NdB4 (P4/mbm): theory against experiment

### Volume
| source | value | notes |
|---|---|---|
| r2SCAN | 10.8 Å³/atom | calculated |
| MACE-MPA-0 (a learned potential that was trained on PBE), at its own relaxed structure and not DFT's | 10.84 Å³/atom | calculated |
| LDA | 10.34 Å³/atom | calculated |
| PBEsol | 10.56 Å³/atom | calculated |
| PBE | 10.79 Å³/atom | calculated |
| PBE+D3 | 10.54 Å³/atom | calculated |
| revTPSS | 10.6 Å³/atom | calculated |
| HSEsol | 10.54 Å³/atom | calculated |
| HSE06+D3 | 10.37 Å³/atom | calculated |
| HSE06 | 10.68 Å³/atom | calculated |
| SCAN | 10.68 Å³/atom | calculated |
| r2SCAN+D3 | 10.68 Å³/atom | calculated |
| r2SCAN-L | 10.78 Å³/atom | calculated |
| PBE0 | 10.68 Å³/atom | calculated |
| expt. | 10.56 Å³/atom | diffraction |

### Lattice constant c
| source | value | notes |
|---|---|---|
| HSE06 | 4.106 Å | calculated |
| LDA | 4.058 Å | calculated |
| optB88-vdW | 4.125 Å | calculated |
| r2SCAN | 4.118 Å | calculated |
| BEEF-vdW | 4.123 Å | calculated |
| RPBE | 4.147 Å | calculated |
| MS2 | 4.096 Å | calculated |
| PBE | 4.119 Å | calculated |
| r2SCAN+rVV10 | 4.113 Å | calculated |
| vdW-DF3-opt2 | 4.102 Å | calculated |
| r2SCANh | 4.117 Å | calculated |
| PBEsol | 4.086 Å | calculated |
| rev-vdW-DF2 | 4.108 Å | calculated |
| PBE0 | 4.105 Å | calculated |
| expt. | 4.102 Å | tetragonal |
| expt. | 4.103 Å | UB4 type |
| expt. | 4.103 Å | 295 K, powder XRD |